TaCdI4 [C2/m]
functional: r2SCAN+D3(BJ)
remark: doubtful: the cells may be in different spin or electronic states, so their differences needn't come from the stated change
E_f: -0.52 eV atom⁻¹

CdI2-type nickel ditelluride
functional: r2SCAN+rVV10
E_f: -0.25 eV atom⁻¹
observed: formation enthalpy = -21 kcal/mol (298 K)

Sn3Gd [#221]
functional: PBEsol
remark: not the ground state
ρ_calc: 8.491 g/cm^3
mean nearest-neighbour distance: 3.286 angstrom
lattice parameter along the a axis: 4.648 angstrom
average distance from the Gd site to its 12 nearest neighbors: 3.286 angstrom
observed: a = 4.678 Å (experimental value quoted from Iandelli and Palenzona)

Ir2Ti [#62]
functional: PBEsol
volume per atom: 14.3 Å³/atom

Cu3LuP2 [#164]
functional: rev-vdW-DF2
density of states N(E) averaged over approximately EF ± 0.2 eV: 0.082 states/eV per atom

AlCo8 [#139], AFM stacking of FM (001) layers
functional: PBEsol
net magnetic moment μ: 0.00 μB per atom

Ca2BiI [P4/mmm]
functional: TM
volume per atom: 33.3 Å³/atom

MnCu2SiS3Se [#8], with the lattice vectors of Cu2CdSiS3Se
functional: PBEsol0
computed band gap: 2.98 eV

CrPt4RhP [P4/mmm]
functional: BEEF-vdW
E_f: -0.28 eV atom⁻¹

SnSiAs2 [#122]
functional: LAK
density of states N(E) averaged over approximately EF ± 0.2 eV: 0.077 states/eV per atom

Ga2HgNiSr [#123]
functional: PBEsol
density of states N(E) averaged over approximately EF ± 0.2 eV: 0.551 states/eV per atom

RhFe3Si4 [#146]
functional: r²SCAN
density of states N(E) averaged over approximately EF ± 0.2 eV: 0.453 states/eV per atom
spin polarisation near the Fermi level: -70.47 %
largest single-site spin moment (m_max): 1.288 μ_B

ZnMn3C2 [#194], FM ordering
functional: r²SCAN
density of states N(E) averaged over approximately EF ± 0.4 eV: 0.420 states/eV per atom
spin polarisation near the Fermi level: -28.80 %
largest single-site spin moment (m_max): 2.712 μ_B

ilmenite-type zinc metatitanate, ε_[0001] = -0.5%, uniaxial
functional: LDA
computed band gap: 3.05 eV
observed: unstrained ZnTiO3 (R-3): band gap = 3.1 eV

TaBiPb2O6 [#25]
functional: r²SCAN
electron effective mass: 0.57 m0

SnZrSe2Te2 [#164], under biaxial strain of -3% in the (0001) plane
functional: r2SCAN+rVV10
density of states N(E) averaged over approximately EF ± 0.2 eV: 0.304 states/eV per atom

Fe4Ni3 [I4/mmm], -1.2% uniaxial strain along [001]
functional: PBEsol
remark: doubtful: the average over energy may be far from the value at the Fermi level itself, and can even change the other way
density of states N(E) averaged over approximately EF ± 0.2 eV: 0.929 states/eV per atom
spin polarisation near the Fermi level: -17.71 %

CoCdF5 [#71], applied [010]–[001] shear of +2.4%
functional: SevenNet-l3i5 (machine-learned potential)
strain energy per atom: 0.241 meV per atom
shear stress component: 0.223 GPa

Ca2Ge4Se3S3 [#10]
functional: HISS
computed smallest valence-to-conduction band gap at the same k-point: 1.412 eV
harmonic mean of the directional hole effective masses: 0.231 m0

Al12WNb2 [#8]
functional: PBEsol
density of states N(E) averaged over approximately EF ± 0.4 eV: 0.443 states/eV per atom

TiLi2K2Se4 [#21]
functional: HSE06
computed band gap: 2.80 eV

AgBC4N4 [P-43m], at 1.5 GPa
functional: HSE06
computed band gap: 5.96 eV

Ba2SrI6 [P-62m], -1.6% uniaxial strain along [11-20]
functional: r²SCAN
strain energy per atom: 0.905 meV per atom
σ (uniaxial, tension positive): -0.434 GPa

diplatinum silicide (Pt2Si) [#225]
functional: PET-OMat-S (machine-learned potential)
lowest zone-center optical phonon frequency (negative if imaginary): 155.7 cm-1